Simulation summary

Formula; Space group; Method; Remark; Magnetic moment [μB per atom]; measured
InYO₃; No. 185; r2SCAN+rVV10; -; 0.00; -
Zn₂HgMgS₄; No. 121; HSE06 hybrid DFT; -; 0.00; -
Ga₂NiSe₄; No. 5; r2SCAN meta-GGA; -; 0.00; -
Ga4SnSb2Se; I-4; r2SCAN meta-GGA; -; 0.00; -
MgNi₂O₅; No. 63; r2SCAN meta-GGA; the magnetic order is undecided; 0.00; -
Cd₂Si₂As₃P; No. 5; r2SCAN+rVV10; -; 0.00; -
Ag₂SiTe₃; No. 36; r2SCAN+rVV10; -; 0.00; -
Sn₃In₈Sr₃; No. 71; r2SCAN+rVV10; -; 0.00; -
ZnC₄H₂O₄·2H₂O; No. 14; r2SCAN+rVV10; -; 0.00; -
MgSi16O32; P2/m; r2SCAN meta-GGA; -; 0.00; -
Hf₁₅CaGe₁₆; No. 8; r2SCAN meta-GGA; -; 0.00; -
Cu₄ScLa; No. 191; r2SCAN meta-GGA; -; 0.00; -
Ni₄Ca₃Si₄; No. 217; r2SCAN meta-GGA; -; 0.00; -
TaGa; P4/mmm; r2SCAN+rVV10; -; 0.00; -
Mg16Te8SeS7; I-4; HSEsol; -; 0.00; -
CaTeO₃; No. 4; r2SCAN meta-GGA; -; 0.00; -
Ga₇PdFe₈Te₈O₄₈; No. 5; r2SCAN meta-GGA; the magnetic order is undecided; 0.01; -
SnFe₆₄Si₆₃; No. 221; DFT (PBEsol); -; 0.00; -
NiPt15Si24; P3m1; r2SCAN meta-GGA; -; 0.00; -
Hf₂GeSb₃; No. 115; r2SCAN meta-GGA; -; 0.00; -
AgRuLa₄; No. 216; r2SCAN+rVV10; -; 0.00; -
ullmannite-type NiSbSe; -; r2SCAN+rVV10; -; 0.00; -
InAg₂BS₄; No. 82; r2SCAN+rVV10; -; 0.00; -
BaSr₂P₂O₈; No. 166; r2SCAN meta-GGA; -; 0.00; -
GaCr₂C; No. 194; r2SCAN meta-GGA; -; 0.00; -
Nb₃NiSe₆; No. 182; r2SCAN meta-GGA; -; 0.00; -
Zr₅Ge₃C; No. 193; r2SCAN meta-GGA; -; 0.00; -
SnMn₃C; No. 221; r2SCAN meta-GGA; -; 0.00; saturation moment per atom 0.234 μB (cubic antiperovskite, powder, 5 K, SQUID magnetization)
Zn₂CdSe₃; No. 9; HSE06+D3; -; 0.00; -
CuNb; No. 63; r2SCAN+rVV10; -; 0.00; -
CoFe₆Si; No. 123; r2SCAN+rVV10; -; 2.11; -
Ba3Mn2O8; R-3m; r2SCAN meta-GGA; -; 0.00; -